Computed values

CaMg2Y (P4/mmm)
functional: r²SCAN
calcium 3d density of states at the Fermi energy per eV per calcium atom: 0.42
yttrium 4d density of states at the Fermi energy per eV per yttrium atom: 1.13

Pd5Pt2Ga3 (C2/m)
functional: r²SCAN
average Pd Bader charge: -0.23 e
average Pt Bader charge: -0.60 e
average Ga Bader charge: 0.78 e

BiEuRb (P4/nmm)
functional: r²SCAN+rVV10
mean Bader basin volume V_Bader of Rb: 35.8 Å3
mean Bader basin volume V_Bader of Eu: 26.8 Å3
mean Bader basin volume V_Bader of Bi: 70.6 Å3

Ag4Mg5Rh (P4/mmm)
functional: r²SCAN
L* value: 88
a* (CIELAB colour): -4
b*: 1
C* (CIELAB color): 4

Al4AuIrY2 (Amm2)
functional: r²SCAN
Fermi-level density of states: 0.35 per eV per atom

AsLa6P2Te3 (C2/m)
functional: r²SCAN+rVV10
average volume per atom: 30.8 Å3/atom

CaGaGe2Rh (I-4m2)
functional: r²SCAN
interband imaginary permittivity ε″ at 3 eV: 13
interband imaginary permittivity ε″ at 5 eV: 9.3

YSc2Ni3 (P4/mmm)
functional: r²SCAN
shortest Sc–Ni bond length: 2.69 Å
shortest Y–Ni bond length: 2.94 Å

PoRb2 (Fm-3m)
functional: r²SCAN+rVV10
mean Bader basin volume V_Bader of Rb: 34.2 Å3
mean Bader basin volume V_Bader of Po: 76.3 Å3

AgTe2 (P6_3/mmc)
functional: r²SCAN+rVV10
silver 4d occupation number per atom: 9.8
centroid of the occupied Ag 4d PDOS (EF = 0): -4.64 eV
tellurium 5s occupation number per atom: 1.9
centroid of the occupied Te 5s PDOS (EF = 0): -11.51 eV
tellurium 5p occupation number per atom: 4.3
centroid of the occupied Te 5p PDOS (EF = 0): -3.02 eV

Zr6Ru5Cu (Immm)
functional: r²SCAN
unscreened plasma frequency: 3.34 eV
root-mean-square Fermi velocity: 4.40 ×10⁵ m/s
electrical resistivity times electron MFP: 21.3 ×10⁻¹⁶ Ω m²
minimum plasma energy ħω_p: 3.05 eV
largest principal plasma frequency: 3.62 eV
ρ0λ along the best axis: 16.7 ×10⁻¹⁶ Ω m²

F8Li2PuTi (I-4)
functional: r²SCAN+U
shortest Li–F bond length: 1.89 Å
shortest Ti–F bond length: 2.11 Å
shortest Pu–F bond length: 2.35 Å

Cl6ErInSn (P312)
functional: r²SCAN+rVV10
conduction-band effective mass: 1.50 m0

LuRbS2 (R-3m)
functional: HSE
calculated Eg: 3.22 eV
expt.: LuRbS2 (R-3m): optical gap = 4.0 eV (at room temperature, from photoluminescence excitation spectra, on an Eu-doped single crystal)

Ge2KNa3Zn2 (Pm)
functional: r²SCAN
L* value: 75
a* (CIELAB colour): -3
b*: -1
C* (CIELAB color): 3

MoNbS10Ta3 (R3m)
functional: r²SCAN+rVV10
tantalum 5d occupation number per atom: 3.8
niobium 4d occupation number per atom: 4.0
molybdenum 4d occupation number per atom: 5.1
centroid of the occupied Mo 4d PDOS (EF = 0): -3.40 eV
sulfur 3p occupation number per atom: 4.4
centroid of the occupied S 3p PDOS (EF = 0): -3.37 eV